DFT results

cubic NbN by LAK -> c33 652 GPa, c44 71.9 GPa, c66 71.9 GPa; vs observed: C44 = 117 GPa (295 K, neutron scattering)
cubic EuTiO₃ by HSE06+D3 -> Eu spin magnetic moment ms 6.81 μB
trirutile-type NiTa₂O₆ by vdW-DF-cx (remark: in its own antiferromagnetic order) -> magnetic moment per atom 0.00 μB/atom
rock-salt LaS by AM05 -> cell parameter a 5.809 Å; vs observed: a = 5.84 Å (rock-salt)
KAg₂PS₄ (I-42m), geometry: r2SCAN by an optimally tuned hybrid with spin-orbit coupling -> calculated Eg 2.86 eV; vs observed: optical gap = 2.92 eV (at an unstated temperature, from a Tauc plot)
triclinic Ag₂Mo₂O₇ by r2SCAN+D3 -> electronic part of the relative permittivity (εel) 5.63
Ni3TeO6 (R3), on the r2SCAN+U structure by G0W0@HSE06 -> calculated Eg 4.01 eV; vs observed: optical gap = 2.6 eV (roughly, the onset of strong interband transitions, at 4.2 and 300 K, from optical transmittance, on a single crystal)
B1 NaBr by r2SCAN+rVV10 -> low-frequency dielectric constant 5.7; vs observed: static permittivity = 6
Rb3Sb2Br9 (P-3m1) by rVV10 -> cell parameter a 7.778 Å, c lattice constant 9.696 Å; vs observed: a = 7.939, c = 9.718 Å (diffraction)
L10 PtHg by optB88-vdW -> E_f 0.05 eV atom⁻¹
BaSnS2 (P21/c), on the r2SCAN+rVV10 structure by DD-RSH-CAM with spin-orbit coupling -> calculated Eg 2.63 eV; vs observed: band gap = 2.4 eV (monoclinic)
marcasite-type RuP2 (Pnnm) by AM05 -> cell volume per atom 14.2 A^3/atom; vs observed: volume = 14.42 Å³/atom (diffraction)